formula  symmetry  system  functional  remark  result  expt.
LaPdAs  #194  -  r2SCAN  -  density 7.90 g/cm^3; ΔE vs. competing phases -51 meV per atom; cohesive energy 5.03 eV per atom; total DOS at the Fermi energy 0.12 per eV per atom  -
Ba3SrN2F2  #8  -  HSE06  -  volume per atom 22 Å³ per atom  -
Hg5I2  C2/m  -  r2SCAN  -  volume per atom 33 Å³ per atom  -
Ni8Si2P  C2/m  (40-1) surface  RPBE  on (40−1), next to Ni and Si  RPBE activation energy for N2* dissociation 3.26 eV; RPBE activation energy for N2 dissociation from the gas phase 2.50 eV; RPBE dissociative adsorption energy of N2 (adjacent fragments) 0.61 eV; transition-state energy ETS for dissociative adsorption of N2 with the RPBE functional 2.497 eV  -
Y3Ni4P4(121) surface  #71  -  r2SCAN  on (121), N next to Y, H to Ni and Y  ΔE‡_diss from NH3(g) (r²SCAN) 0.11 eV; r2SCAN E_act for NH3_ads dissociation 1.16 eV; NH3 dissociation TS energy (r2SCAN) 0.115 eV; r2SCAN energy of NH3 fragments coadsorbed on neighboring sites -0.40 eV  -
Sc7Pt2S2  #44  -  r2SCAN  -  shear modulus 43 GPa; E 112 GPa  -
Na3Fe5O9  C2/c  -  HSE06  -  computed band gap 3.7 eV  -
InGeTe3(0001) surface  #162  -  r2SCAN+rVV10  -  electron affinity Eea calculated with a semilocal XC functional 4.71 eV; ionisation potential from a semi-local functional 5.44 eV  -
NaNi3O5  #62  -  r2SCAN  -  density 5.22 g/cm^3; ΔE vs. competing phases 38 meV per atom; cohesive energy 4.46 eV per atom  -
γ-magnesium orthogermanate  -  neutral Mg vacancy  r2SCAN with the RPA's correction  -  RPA-corrected E_f(V_Mg) 10.15 eV  -
paratellurite (tellurium(IV) oxide)  -  -  r2SCAN  -  B0 40 GPa  bulk modulus = 44.45 GPa (tetragonal, 293 K, isothermal, Hill average from single-crystal constants, ultrasonic pulse)
wurtz-stannite Li2CdGeS4  -  -  a fit to the RPA's screening (on r2SCAN's bands)  -  screening wave vector 1.22 Å⁻¹  -
NiCo3O8  #166  -  r2SCAN+U+rVV10  -  enthalpy of formation -0.8 eV per atom  -
CaHg7Zn24S32  Cm  -  r2SCANh  -  volume per atom 21 Å³ per atom  -
Ag2S  Cmcm  -  r2SCAN+rVV10  -  volume per atom 19 Å³ per atom  Ag2S (P21/c): volume = 18.93 Å³/atom (diffraction)
Y2Co2Al  Immm  -  PBEsol  -  density 6.02 g/cm^3; ΔE vs. competing phases -11 meV per atom; total DOS at the Fermi energy 0.83 per eV per atom  -
ZrReP  Pnma  -  r2SCAN  -  magnetic moment per atom 0.0 μB/atom  -
BiAlO4  #65  -  r2SCAN  -  B0 194 GPa  -
NiSn(BO3)2  #13  -  r2SCAN+U  -  volume per atom 10 Å³ per atom  -
Y4Ga2O9  #14  -  HSE06  -  volume per atom 14 Å³ per atom  -
Sr2BiV3O11  #2  -  r2SCAN  -  computed band gap 3.0 eV  -
Mg3TeO6  R3  -  a fit to the RPA's screening (on r2SCAN's bands)  -  screening wave vector 1.45 Å⁻¹  -
wurtz-stannite Li2CdSiS4(010) surface  -  -  r2SCAN  -  ionization potential 6.2 eV  -
BaCuGa2  #63  -  r2SCAN+rVV10  -  magnetic moment per atom 0.0 μB/atom  -
Ba2CaTi3O9(001) surface  #123  -  HSE06, as a correction to r2SCAN+rVV10  from the mean of two faces 3.3 eV apart; about 1.8 eV more on a face of like energy; the crystal distorts in a learned potential  ionization energy (HSE06) 5.19 eV; HSE06 electron affinity 1.93 eV  -
Lu12Ta3ReO28  C2  -  r2SCAN  -  shear modulus 90 GPa; E 228 GPa  -
full-Heusler Co2FeGa  -  -  r2SCAN  -  enthalpy of formation -0.3 eV per atom  formation enthalpy = -103.2 kJ/mol (powder, 298 K, high-temperature direct synthesis calorimetry)
delta-strontium metasilicate(001) surface  -  -  the study of adsorption in HSE06+D4 (starting from r2SCAN's structures)  -  HSE06-D4 adsorption energy of OH 2.17 eV  -
wadeite (K2ZrSi3O9)  -  O vacancy  the study of a defect (r2SCAN, against HSE06's band edges)  -  mid-gap defect formation energy in the most favourable chemical-potential limit 1.12 eV  -
CePdSb(10-12) surface  #194  -  r2SCAN  -  WF 3.3 eV  -
BaMg3Ga  #11  -  r2SCAN  -  magnetic moment per atom 0.0 μB/atom  -
Al2GeTe  #33  -  HSE06  -  computed direct gap Eg^dir 1.65 eV; computed SOC-corrected band gap 1.52 eV; density 3.94 g/cm^3; ΔE vs. competing phases 7 meV per atom  -